With DFT-PBE, we obtain for Sn2ZrTiO6 in Pmm2 a volume per atom of 14.5 Å3/atom.
With DFT (LDA), we obtain for Zn2SSe in P3m1 (+1% biaxial strain in the (0001) plane) a volume per atom of 20.5 Å3/atom.
With DFT (r2SCAN), we obtain for Ti3Nb2N5 (titanium niobium nitride) in Immm ((001)-plane biaxial strain: -1%) a volume per atom of 9.9 Å3/atom.
With PET-OMAD-S (machine-learned potential), we obtain for SrAl2PbO6 (strontium aluminum lead oxide) in P4/mmm a volume per atom of 10.7 Å3/atom.
With DFT-PBE, we obtain for CdBa2GeO5 in Pmm2 (P = 12 GPa) a volume per atom of 15.3 Å3/atom.
With DFT-PBE, we obtain for intermetallic AuPd9In2 in Cmmm (P = 6 GPa) a volume per atom of 15.7 Å3/atom.
With DFT-PBE, we obtain for intermetallic Cu7Al in P2/m a volume per atom of 12.3 Å3/atom.
With SevenNet-0 (machine-learned potential), we obtain for HfTiCu2Ge2 (hafnium titanium copper germanide) in I4mm ((110)-plane biaxial strain: +1.2%) a volume per atom of 16.0 Å3/atom.
Calculations on CoSnPF in P4/mmm with DFT-PBE yield a volume per atom of 17.7 Å3/atom.
With DFT (LDA), we obtain for manganese gallium nitride (Mn3GaN) in Pm-3m a volume per atom of 10.1 Å3/atom. As measured, it has a volume of 11.85 Å³/atom (diffraction).
Calculations on InGaAl2O6 (indium gallium aluminum oxide) in R3 with DFT-PBEsol yield a volume per atom of 9.8 Å3/atom.
Calculations on wurtzite CdTe in P63mc with DFT (r2SCAN) yield a volume per atom of 35.3 Å3/atom. Measurements on CdTe (F-43m) find a volume of 34.01 Å³/atom (diffraction).